Formula, Space group, System, Method, Mean atomic volume [A^3/atom], experiment
Cs2AlH5, P4/mmm, -, r²SCAN, 19.9, -
GeO2, Ima2, -, PET-OMAD-S+D3(BJ) (machine-learned potential), 18.5, GeO2 (P42/mnm): volume 9.22 Å³/atom (diffraction)
Ga4N3As, Pmm2, -, PBEsol, 13.6, -
Na2ScO6Br, R-3, -, MS2, 11.0, -
PbZnHg2S4, I-42m, -, PBEsol, 25.4, -
CsRbLi4BiSb, Pmm2, -, LDA, 29.1, -
HfSiO4, I-4m2, -, r²SCAN, 22.9, HfSiO4 (I41/amd): volume 10.73 Å³/atom (diffraction)
SrPdAu4, P-6m2, -, SCAN+rVV10, 20.0, -
Ca2CuAuN, P4/mmm, -, HSE06, 18.7, -
Ba2BiNbO6, C2/m, -0.8% uniaxial strain along [001], r²SCAN, 15.7, -
HfZrNi4Al2, P-6m2, -, r²SCAN, 14.3, -
TiPdAl, P-62m, -, optB86b-vdW, 15.4, -